Computed values

At the r²SCAN level, MoGa [Pm-3m, no. 221] shows a volume of 14.9 Å³/atom.
According to PBEsol, Sr₃Ta₂O₈ [R-3m, no. 166] (-2% uniaxial strain parallel to [1-100]) has a volume of 15.4 Å³/atom.
According to MACE-MPA-0 (machine-learned potential), Li₂AgAsSeS₃ [Cm, no. 8] (biaxially strained by -2.4% in the (100) plane) has a volume of 21.9 Å³/atom.
At the PET-OMAD-S (machine-learned potential) level, ordered Ba₀.₅Sr₀.₅PtPb₃ [Amm2, no. 38] shows a volume of 29.0 Å³/atom.
According to PET-OMat-S (machine-learned potential), Zn₃SbI₃ [Pm, no. 6] has a volume of 35.9 Å³/atom.
At the r²SCAN level, NbRu₂Zn [Fm-3m, no. 225] shows a volume of 14.5 Å³/atom.
According to PBEsol, beryllium diphosphide (BeP₂) [P2₁/c, no. 14] (under 5 GPa) has a volume of 15.3 Å³/atom.
At the r²SCAN level, ordered Al₁.₅Ga₀.₅S₂Te [Cm, no. 8] shows a volume of 25.8 Å³/atom.
At the mBEEF level, B₂CS [I-42d, no. 122] shows a volume of 8.7 Å³/atom.
According to PBEsol, Ca₇In₃O₂ [Cmmm, no. 65] (under 1 GPa) has a volume of 22.6 Å³/atom.
According to PBEsol, ordered CaBiO₂I₀.₂₅Br₀.₇₅ [Cm, no. 8] (biaxially strained by -1.5% in the (010) plane) has a volume of 19.3 Å³/atom.
At the HSE06 level, GaAl3SbPAs2 [Imm2] (Imm2 order with 100% unlike pairs) shows a volume of 23.8 Å³/atom.
According to HSE06, MgGaSiN3 [Cc] (+2% biaxial strain in the (001) plane) has a volume of 11.1 Å³/atom.
At the r2SCAN+rVV10 level, CrRu2Rh6 [C2/m] (+1.2% biaxial strain in the (001) plane) shows a volume of 13.5 Å³/atom.
According to SCAN, tetragonal calcium titanate perovskite (-1.5% uniaxial strain parallel to [001]) has a volume of 11.1 Å³/atom. When unstrained CaTiO3 (I4/mcm) is measured, the volume is 11.76 Å³/atom (298 K, diffraction).
According to LDA, Sr₃PbS₄ [P4/mmm, no. 123] has a volume of 25.7 Å³/atom.